DFT results

crystal & symmetry & observed & functional & volume [Å³ per atom] \\
\hline
wurtzite ZnS & P6_3mc & volume = 19.81 Å³/atom (diffraction) & PBEsol+D3(BJ) & 18.7 \\